First-principles data

Within isotropic Eliashberg theory in r2SCAN, CrB-type NiB is found to have a superconducting T_c within the isotropic approximation to Eliashberg theory of 0.0 K. the Zr2CS MAX phase(10-12) surface was studied in r2SCAN, where its work function Φ equals 3.23 eV. Within HSE06, Zn2Si2SbAs3 (C2) is found to have a computed band gap of 1.38 eV. Within r2SCAN, monoclinic Fe1 Mg1 O6 Pr2 (C2/m) is found to have a formation energy per atom of -2.89 eV per atom. Within r2SCAN+rVV10, orthorhombic S8 Ta3 W1 (Imm2) is found to have a calculated density of 7.13 g/cc, an energy relative to competing phases of 7 meV/atom and a D(E_F) of 0.21 per eV per atom. monoclinic C1 O3 Ti3 (P21/m) was studied in r2SCAN, where its shear modulus of elasticity equals 113 GPa and its Young's modulus equals 277 GPa. the trigonal Al3 Cl12 Y1(10-10) surface (P3112) was studied in r2SCAN+rVV10, where its surface formation energy equals 0.11 J m-2. Within HSE06+D3, ZnCl2 (I-42d) is found to have a total magnetic moment per atom of 0.00 μB per atom. SrDy2O4 (Pnma) was studied in PBE0, where its calculated density equals 7.75 g/cc and its energy relative to competing phases equals 2 meV/atom. monoclinic Se7 Sn5 (C2/m) was studied in r2SCAN+rVV10, where its formation energy per atom equals -0.43 eV per atom. Within r2SCAN, hexagonal Ba2 O1 Sb2 Zn2 (P63/mmc) is found to have a shear modulus of elasticity of 33 GPa and a Young's modulus of 81 GPa. Within r2SCAN, beta-GaO(OH) (Pmn21) is found to have a shear modulus of elasticity of 101 GPa and a Young's modulus of 249 GPa. monoclinic F2 I2 O3 W2 (C2/m) was studied in r2SCAN+D4, where its calculated density equals 6.73 g/cc and its D(E_F) equals 0.245 per eV per atom. orthorhombic B4 Gd1 Ta1 (Pbam) was studied in r2SCAN, with independent particles, where its optical constant k of the film at 365 nm equals 2.22 and its real part of the film's complex refractive index at 365 nm equals 2.80. Within r2SCAN+rVV10, orthorhombic In1 P3 Sr3 (Pnma) is found to have a volume of 27.4 Å³/atom. Experimentally, it has a volume of 27.47 Å³/atom (diffraction). FeCoB2 (Pmc21) was studied in r2SCAN, where its formation energy per atom equals -0.23 eV per atom.